Computed values

1. LiFeGe2O6 (space group No. 15): PBE+U largest spin moment on one atom 4.320 μB [observed: LiFeGe2O6 (P21/c): ordered moment = 4.48 μB (for Fe, at 1.5 K, by neutron diffraction)]
2. RbCoW2O8 (space group No. 12): r2SCAN largest spin moment on one atom 3.120 μB